DFT results

- Cr6FeNi5 (space group Immm): MEAM (force field) volume per atom 11.5 Å^3/atom
- LuScTa2O8 (space group P2): r2SCAN volume per atom 12.1 Å^3/atom
- GaAlAu$_2$SSe$_3$ (space group P1, no. 1): PBEsol volume per atom 22.7 Å^3/atom
- CrZr$_4$N$_5$ (space group R$\bar{3}$m, no. 166): PBEsol volume per atom 11.1 Å^3/atom
- BeKP (space group P6$_3$/mmc, no. 194): LDA volume per atom 19.6 Å^3/atom
- Mo$_2$W$_4$ZrHfC$_6$ (space group Pm, no. 6): HSE06 volume per atom 11.6 Å^3/atom
- Ce2GeCl2 (space group P-3m1), at 6 GPa: rev-vdW-DF2 volume per atom 24.2 Å^3/atom
- Ga$_7$P$_2$Bi$_2$Sb$_3$ (space group R3m, no. 160), at p = 4 GPa: optPBE-vdW volume per atom 26.5 Å^3/atom
- Sr$_2$BO$_3$Br (space group P321, no. 150): HSE06 volume per atom 22.9 Å^3/atom
- PdNb$_5$TiTa (space group Immm, no. 71), under uniaxial strain of -1.2% in the [100] direction: PET-MAD-S 1.6 (machine-learned potential) volume per atom 17.4 Å^3/atom
- V$_6$Nb$_2$SiGe$_3$ (space group C2, no. 5): MACE-MPA-0 (machine-learned potential) volume per atom 14.7 Å^3/atom
- AsS (space group Fm$\bar{3}$m, no. 225): rev-vdW-DF2 volume per atom 19.2 Å^3/atom; vs lab value: AsS (P21/c): volume = 25.03 Å³/atom (293 K, diffraction)
- GaV$_2$C (space group R$\bar{3}$m, no. 166): PBEsol volume per atom 11.8 Å^3/atom
- HfMg$_2$GeO$_6$ (space group R3, no. 146), under uniaxial strain of +2.4% in the [0001] direction: HSE06 volume per atom 10.6 Å^3/atom
- rock-salt InN (space group Fm-3m): CHGNet 0.3.0 (machine-learned potential) volume per atom 13.2 Å^3/atom; vs lab value: InN (P63mc): volume = 15.39 Å³/atom (diffraction)
- Ni6Cu2SnPb11 (space group Pm): MACE-MPA-0 (machine-learned potential) volume per atom 22.4 Å^3/atom
- C8H4Cl2N2 (space group C2/c): rVV10 volume per atom 11.9 Å^3/atom; vs lab value: volume = 12.25 Å³/atom (120 K, diffraction)
- ordered Ge$_{0.5}$Si$_{0.5}$O$_2$ (space group P$\bar{4}$2$_1$m, no. 113), -0.8% (001) biaxial strain: r2SCAN volume per atom 8.5 Å^3/atom
- Pt$_7$Co$_6$Fe (space group C2/m, no. 12), +2% (001) biaxial strain: PBEsol volume per atom 13.3 Å^3/atom
- TiCaGe$_2$O$_7$ (space group C2, no. 5), +1% (001) biaxial strain: HSE06 volume per atom 12.5 Å^3/atom
- MnTa$_2$S$_2$Se$_4$ (space group P3m1, no. 156), magnetic moments reversed on every other (0001) plane: rev-vdW-DF2 volume per atom 20.9 Å^3/atom
- Ge$_2$Ga$_2$S$_5$ (space group P$\bar{3}$m1, no. 164), -2.4% (0001) biaxial strain: r²SCAN+rVV10 volume per atom 18.5 Å^3/atom
- CdAl$_7$Ir$_2$Ca$_2$ (space group P2/m, no. 10): PBEsol volume per atom 19.0 Å^3/atom
- VTaBi$_2$O$_8$ (space group P2/c, no. 13): PBEsol volume per atom 14.9 Å^3/atom